Computed values

Task: estimate the SevenNet-l3i5 (machine-learned potential) result for Sr$_{2}$RhNiSi$_{2}$ (space group P$\bar{4}$m2).
Answer: lowest zone-center optical phonon frequency (negative if imaginary) 70.19 1/cm

Q: What does PET-OMat-S (machine-learned potential) give for HfMnPtRh (space group F$\bar{4}$3m)?
A: The lowest zone-center optical phonon frequency (negative if imaginary) is 91.30 1/cm.

Task: estimate the HSE06 result for CaCu2In (space group R-3m).
Answer: lowest zone-center optical phonon frequency (negative if imaginary) 63.59 1/cm

Task: estimate the BLYP result for AgCu$_{5}$ (space group P$\bar{6}$2m).
Answer: lowest zone-center optical phonon frequency (negative if imaginary) 89.99 1/cm

Task: estimate the SevenNet-l3i5+D3(BJ) (machine-learned potential) result for In$_{4}$AlPAs$_{4}$ (space group Cm).
Answer: lowest zone-center optical phonon frequency (negative if imaginary) 49.17 1/cm

Task: estimate the PBEsol result for In$_{5}$GaAs$_{4}$Sb$_{2}$ (space group P3m1).
Answer: lowest zone-center optical phonon frequency (negative if imaginary) 24.78 1/cm

Q: What does PET-MAD-S 1.6 (machine-learned potential) give for Al$_{4}$GeSb$_{2}$Se (space group I$\bar{4}$2m)?
A: The lowest zone-center optical phonon frequency (negative if imaginary) is 76.36 1/cm.

Task: estimate the MACE-MPA-0 (machine-learned potential) result for LiAs$_{3}$O$_{8}$ (space group C2/m).
Answer: lowest zone-center optical phonon frequency (negative if imaginary) -81.49 1/cm

Task: estimate the PET-MAD-S 1.6 (machine-learned potential) result for Mg4SSe2Te (space group R3m).
Answer: lowest zone-center optical phonon frequency (negative if imaginary) 39.63 1/cm

Q: What does PET-OMat-S (machine-learned potential) give for Cr$_{5}$NiTe$_{8}$ (space group P2/m)?
A: The lowest zone-center optical phonon frequency (negative if imaginary) is 43.71 1/cm.

Task: estimate the PET-MAD-S 1.6 (machine-learned potential) result for Hg4ZnSeTe4 (space group Cm).
Answer: lowest zone-center optical phonon frequency (negative if imaginary) 17.52 1/cm

Task: estimate the PBEsol result for TiTe3 (space group P4/mmm).
Answer: lowest zone-center optical phonon frequency (negative if imaginary) 48.76 1/cm

Task: estimate the PET-OMAD-S+D3(BJ) (machine-learned potential) result for C4H6O2Te2 (space group P-1).
Answer: lowest zone-center optical phonon frequency (negative if imaginary) 41.90 1/cm

Task: estimate the HSE06 result for KCuH$_{3}$ (space group P6$_{3}$/mmc).
Answer: lowest zone-center optical phonon frequency (negative if imaginary) 75.37 1/cm

Task: estimate the PBEsol result for Lu$_{3}$NbO$_{7}$ (space group Pnma) (on the lattice of La3NbO7).
Answer: lowest zone-center optical phonon frequency (negative if imaginary) -71.27 1/cm, direction-averaged optical dielectric constant 4.712 and polarization-averaged long-wavelength refractive index 2.171

Q: What does PBEsol give for Ta$_{3}$VNi$_{2}$ (space group Fmm2)?
A: The lowest zone-center optical phonon frequency (negative if imaginary) is 90.69 1/cm.

Q: What does PET-OMAD-S+D3(BJ) (machine-learned potential) give for C$_{7}$H$_{3}$IN$_{4}$ (space group P2$_{1}$)?
A: The lowest zone-center optical phonon frequency (negative if imaginary) is -54.89 1/cm.

Task: estimate the MACE-MPA-0 (machine-learned potential) result for Ca2AuGe2 (space group C2/m).
Answer: lowest zone-center optical phonon frequency (negative if imaginary) 44.49 1/cm

Q: What does PET-OMat-S (machine-learned potential) give for LiSmAu$_{2}$P$_{2}$ (space group P$\bar{3}$m1)?
A: The lowest zone-center optical phonon frequency (negative if imaginary) is 54.22 1/cm.

Task: estimate the PBEsol result for neptunium (Np) (space group P4/nmm) (+1% biaxial strain in the (001) plane).
Answer: lowest zone-center optical phonon frequency (negative if imaginary) 76.58 1/cm

Q: What does MACE-MPA-0 (machine-learned potential) give for Fe$_{6}$PtPdNi$_{2}$ (space group P4mm)?
A: The lowest zone-center optical phonon frequency (negative if imaginary) is 53.39 1/cm.

Q: What does PET-OMAD-S (machine-learned potential) give for RbKHgSb (space group F$\bar{4}$3m)?
A: The lowest zone-center optical phonon frequency (negative if imaginary) is 44.88 1/cm.

Measurements on unstrained Si3N4 (P63/m) find an electronic permittivity of 4. Measurements on unstrained Si3N4 (β, P63/m) find a refractive index of 2.05 (at 589 nm, in the basal plane).
Task: estimate the PBEsol result for β-trisilicon tetranitride (-0.8% uniaxial strain along [0001]).
Answer: lowest zone-center optical phonon frequency (negative if imaginary) 175.9 1/cm, direction-averaged optical dielectric constant 4.300, polarization-averaged long-wavelength refractive index 2.074 and extraordinary minus ordinary refractive index 0.013

Q: What does HSE06 give for La$_{3}$Ag$_{2}$NiSn$_{3}$ (space group P$\bar{6}$2m)?
A: The lowest zone-center optical phonon frequency (negative if imaginary) is 74.23 1/cm.

Q: What does PET-OMAD-S (machine-learned potential) give for Pb3Zn2S2Te3 (space group Cm)?
A: The lowest zone-center optical phonon frequency (negative if imaginary) is 21.41 1/cm.

Q: What does SevenNet-0 (machine-learned potential) give for Hf2Nb3RuN6 (space group Amm2)?
A: The lowest zone-center optical phonon frequency (negative if imaginary) is -79.47 1/cm.

Q: What does HSE06 give for Fe$_{3}$N$_{2}$ (space group R$\bar{3}$c)?
A: The lowest zone-center optical phonon frequency (negative if imaginary) is -208.3 1/cm.

Task: estimate the PBEsol result for CoNi2Li (space group P4/mmm).
Answer: lowest zone-center optical phonon frequency (negative if imaginary) 148.3 1/cm

Q: What does MACE-MPA-0 (machine-learned potential) give for Rh$_{4}$PdNi (space group Amm2)?
A: The lowest zone-center optical phonon frequency (negative if imaginary) is 82.12 1/cm.

Q: What does PET-OMat-S (machine-learned potential) give for WAlCu (space group I4mm)?
A: The lowest zone-center optical phonon frequency (negative if imaginary) is 127.7 1/cm.

Task: estimate the r2SCAN result for CdCr$_{2}$TiO$_{6}$ (space group R3).
Answer: lowest zone-center optical phonon frequency (negative if imaginary) 113.5 1/cm

Q: What does PET-OMat-S (machine-learned potential) give for ordered MnAl$_{0.5}$Ga$_{0.5}$ (space group P4/mmm)?
A: The lowest zone-center optical phonon frequency (negative if imaginary) is -65.61 1/cm.